First-principles data

| Formula | Space group | System | Functional | Remark | Result | experiment |
|---|---|---|---|---|---|---|
| Pb4Ga4GeS12 | #114 | r²SCAN-relaxed geometry | G₀W₀@PBE | - | calculated bandgap 3.25 eV | band gap 2.35 eV (tetragonal, approximate) |
| KFeO2 (potassium ferrite) | #61 | - | revPBE+D3 | - | lattice parameter along the a axis 5.583 Å; unit-cell parameter b 11.226 Å; length of lattice vector c 16.005 Å | a = 5.6, b = 11.26, c = 15.941 Å (320 K, neutron powder diffraction, on the paper's own axes) |
| Sr2Bi2O5 | #62 | - | HSE06 | - | calculated bandgap 3.26 eV | - |
| monoclinic zirconium oxide | #14 | - | r2SCANh | - | isotropic modulus of rigidity 94.4 GPa; isotropic Young's modulus 244 GPa; isotropic Poisson ratio ν 0.291; C11 329 GPa; C12 181 GPa; C13 88.9 GPa | shear modulus 96 GPa (monoclinic, polycrystal, 298 K), Young's modulus 244 GPa (monoclinic, polycrystal, 298 K), Poisson's ratio 0.3 (monoclinic, ceramic) |
| TaFe2 | P63/mmc | - | r2SCANh | - | V/N 13.8 A^3/atom | - |
| Rb3Nb2AsSe11 | #9 | - | PBE0 | - | calculated bandgap 2.70 eV | - |
| BiMg2VO6 | Pnma | - | B3LYP | of the electrons alone, at long wavelengths | RI 1.88; refractive index anisotropy (Δn) 0.153 | - |
| normal spinel magnesium aluminum oxide | - | - | rVV10 | - | ΔHf -3.17 eV/atom | formation enthalpy -2303.6 kJ/mol (spinel, 298 K) |
| Mo2S3 | P21/m | - | r2SCAN+D4 | - | net magnetic moment μ 0.03 μB per atom | - |
| Li2Pd3B | #212 | - | HSE06+D3 | - | V/N 12.3 A^3/atom | volume 12.83 Å³/atom (diffraction) |
| LuN | Fm-3m | - | SCAN | - | V/N 13.2 A^3/atom | volume 13.53 Å³/atom (diffraction) |
| TiS3 (titanium trisulfide) | #11 | - | SCAN | without LO-TO splitting | highest optical phonon frequency at Γ 563 1/cm | highest zone-centre phonon 562 cm⁻¹ (298 K, Ag mode, Raman) |
| rock-salt RbCl | Fm-3m | - | PBEsol | - | lattice parameter along the a axis 6.545 Å | a = 6.56 Å (NaCl type (B1)) |
| chalcopyrite cadmium silicon arsenide | - | - | HSEsol | - | lattice parameter along the a axis 5.854 Å; length of lattice vector c 10.895 Å | a = 5.884, c = 10.882 Å (chalcopyrite, 298 K) |
| Sr2CuO2Cl2 (strontium copper oxychloride) | #139 | - | B3LYP | - | V/N 18.8 A^3/atom | volume 17.63 Å³/atom (diffraction) |
| epsilon-Cu3Sn | #63 | - | optB86b-vdW | - | ΔHf 0.00 eV/atom | Cu3Sn (phase not stated): formation enthalpy -8 kcal/mol, or -0.087 eV/atom (298 K) |
| Rb2Zn3(SeO3)4 | #14 | - | optB86b-vdW | - | V/N 17.3 A^3/atom | volume 17.32 Å³/atom (293 K, diffraction) |
| Tl4CdI6 | P4/mnc | - | HSE06 | - | calculated Eg^dir 2.93 eV | band gap 2.8 eV (direct) |
| anatase titania | - | - | r2SCAN | - | lattice parameter along the a axis 3.778 Å; length of lattice vector c 9.583 Å | a = 3.782, c = 9.502 Å (anatase, single crystal, diffraction) |
| KH3Se2O6 | Pbcn | - | vdW-DF-cx | - | calculated Eg^dir 4.48 eV | optical gap 4.9 eV (single crystal, 298 K, approximate value, optical absorption edge) |
| CuCrO2 (cuprous chromite) | #166 | - | vdW-DF2 | in its own antiferromagnetic order | net magnetic moment μ 0.00 μB per atom | - |
| chalcopyrite AgAlSe2 | I-42d | on the r2SCAN structure | an optimally tuned hybrid with spin-orbit coupling | - | calculated Eg^dir 2.89 eV | band gap 2.55 eV |
| Ag2WO4 (silver tungsten oxide) | #34 | - | HSEsol | - | ΔHf -1.28 eV/atom | Ag2WO4 (phase not stated): formation enthalpy -965.71 kJ/mol |
| C15 GdFe2 | - | - | LAK | - | spin magnetic moment of Gd 7.81 Bohr magnetons; spin magnetic moment of Fe 2.91 Bohr magnetons | - |
| 1T-zirconium(IV) sulfide | #164 | - | r2SCAN+D4 | the highest of several in any direction | longitudinal-optical (LO) phonon frequency at the Brillouin zone center 349 1/cm | - |
| CeOs4P12 | #204 | - | optB88-vdW | - | net magnetic moment μ 0.00 μB per atom | - |
| titanium silicocarbide MAX phase | - | - | LAK | - | V/N 12.2 A^3/atom | volume 12.06 Å³/atom (diffraction) |
| RbC8 (rubidium graphite) | #70 | - | PBE | - | P-wave velocity 8.59 km s⁻¹; shear sound velocity 5.20 km s⁻¹; T_Debye 299 K | Debye temperature 361.9 K (calorimetric, low-temperature calorimetry) |
| Hf3Ge2 | #127 | - | optB88-vdW | - | ΔHf -0.67 eV/atom | - |
| α-magnesium hydride | - | - | BEEF-vdW | - | calculated Eg^dir 4.92 eV | - |
| Ba3ZnSb2O9 | #194 | - | r2SCAN+D4 | - | static k value 19.2 | static permittivity 13 (ceramic, at 7.7 GHz) |
| hexagonal palladium silicide | - | - | r2SCAN | - | cohesive energy 4.97 eV/atom | - |